DFT results

According to SevenNet-0 (machine-learned potential), magnesium metatitanate (MgTiO3) (No. 63) (remark: without LO-TO splitting) has a highest phonon wavenumber at q = 0 (without LO–TO splitting) of 666 cm⁻¹. In the lab, MgTiO3 (R-3) shows a highest zone-centre phonon of 714 cm⁻¹ (powder, 293 K, Raman spectroscopy).

According to DFT (r2SCAN), PdCs2Se2 (No. 71) has a directional harmonic mean hole mass ⟨1/m_h*⟩⁻¹ of 1.217 m₀.

According to hybrid DFT (HSE06), KCN5O2 (No. 9) (-1.5% biaxial strain in the (001) plane, other dimensions held) (remark: doubtful) has a m_e* of 5.64 m₀.

According to vdW-DF, Ga2AgCuS3Te (No. 8) (remark: doubtful: the gap is so narrow that the bands may be inverted) has a directional harmonic mean hole mass ⟨1/m_h*⟩⁻¹ of 0.247 m₀.